First-principles data

We ran r2SCAN meta-GGA on the (201) surface of CaRhAl (Pnma) and found that its work function φ is 3.36 eV. We ran HSE06 hybrid DFT on ordered Cd0.25Zn0.75O (Pmn21, no. 31) and found that its computed minimum direct band gap is 2.00 eV and its computed band gap in the presence of spin-orbit coupling is 1.99 eV. As measured, Cd0.25Zn0.75O (alloy, P63mc) has a band gap of 2.46 eV (film, near-band-edge luminescence). We ran HSE06 hybrid DFT on kesterite Cu2ZnSnSe4 (I-4, no. 82) and found that its magnetic moment is 0.00 μ_B/atom. When h-W2N3 is calculated with r²SCAN+rVV10, the mean atomic volume is 11.1 Å³/atom.